Simulation summary

With EAM (force field), we obtain for ordered W₀.₈₇₅Mo₀.₁₂₅ (Pm-3) an average volume per atom of 16.6 Å^3/atom.

Calculations on Ni3O4 (Fd-3m) with DFT (PBEsol) (remark: doubtful) yield a calculated density of 6.162 g cm⁻³, a mean NN distance of 1.894 Å, an a of 8.029 Å and a d_avg (Ni site to first-shell neighbours) of 1.917 Å.

With r2SCAN+D4, we obtain for Al2SeS (P-6m2) (+1.5% biaxial strain in the (0001) plane) an effective mass of electrons of 0.72 m_e.

Experimentally, CaO (Fm-3m) has a volume of 13.95 Å³/atom (298 K, diffraction). Calculations on CaO with PET-OMAD-S (machine-learned potential) yield an average volume per atom of 13.5 Å^3/atom.

Calculations on a sheet of HfSe2 (on the lattice of HfS2) with DFT (PBEsol) yield a lowest q = 0 optical phonon frequency ν_opt (minus sign if imaginary) of 106.0 1/cm.

In the lab, TaC (Fm-3m) shows a shear modulus of 221 GPa and a Young's modulus of 560 GPa. With DFT (PBE), we obtain for TaC (F-43m) an electronic DOS in a window of about ±0.2 eV centered on the Fermi energy of 0.359 states/eV per atom, a Fermi-surface average of vF of 6.943 10⁵ m/s, a GH of 78.87 GPa and a Hill-averaged Young's modulus of 212.4 GPa.

With DFT (PBE), we obtain for SnSi5C4Ge2 (P3m1) an E_f of 0.34 eV per atom.

Calculations on Sn₂CoMnO₆ (R3) with MACE-MPA-0 (machine-learned potential) yield an average volume per atom of 12.2 Å^3/atom.

In the lab, GeSSe (β) shows a density of 3.6 g/cm³ (after shock compression). With PBE+D3(BJ), we obtain for GeSSe (C2/m) a calculated density of 4.882 g cm⁻³, a mean NN distance of 2.454 Å, an a of 13.17 Å, a length of lattice vector b of 3.520 Å, a lattice constant c of 6.069 Å and a β (conventional cell) of 117.4 °.

In experiments on HfN (Fm-3m) at ambient pressure, the density is 14 g/cm³. In experiments on HfN (NaCl type, Fm-3m) at ambient pressure, a = 4.5 Å. Calculations on rock-salt HfN (Fm-3m) (at 5 GPa) with DFT (PBE) yield an a of 4.516 Å, a calculated density of 13.88 g cm⁻³, a mean NN distance of 2.258 Å, a smallest first-neighbour distance of hafnium of 2.258 Å, a longest Hf–neighbour distance in the first coordination sphere of 2.258 Å and a ΔV/V0 of -1.794 %.

With CHGNet 0.3.0 (machine-learned potential), we obtain for ordered ZnS₀.₇₅Se₀.₂₅ (P3m1) ((11-20) biaxial strain, ε = +1%) an average volume per atom of 21.2 Å^3/atom.

Calculations on MoTeSe (R3m) (+2% biaxial strain in the (0001) plane) with PBE+D3(BJ) yield an elastic strain energy of 9.083 meV/atom and a ⟨σ∥⟩ (tension positive) of 3.412 GPa.